Simulation summary

r2SCAN+rVV10 run on La2SnTe [I41/amd] finished: volume = 34.8 A^3/atom
LDA run on trigonal HfTa3C2 [P-3m1] finished: volume = 13.8 A^3/atom
r²SCAN run on rhombohedral ScIn8(AsF6)7F6 [R-3] finished: volume = 14.9 A^3/atom
r2SCAN+rVV10 run on monoclinic thorium dicarbide finished: volume = 15.5 A^3/atom [experimental value: volume 14.69 Å³/atom (diffraction)]
r²SCAN run on Sr2SiTe2Se2 [P21/m] finished: volume = 31.0 A^3/atom
r²SCAN run on monoclinic Hf2Pd3Zn [C2/m] finished: volume = 16.9 A^3/atom
r²SCAN run on Ti47CrIn16 [Cm] finished: volume = 18.3 A^3/atom
r²SCAN run on orthorhombic Cu5Al3 [Cmmm] finished: volume = 12.5 A^3/atom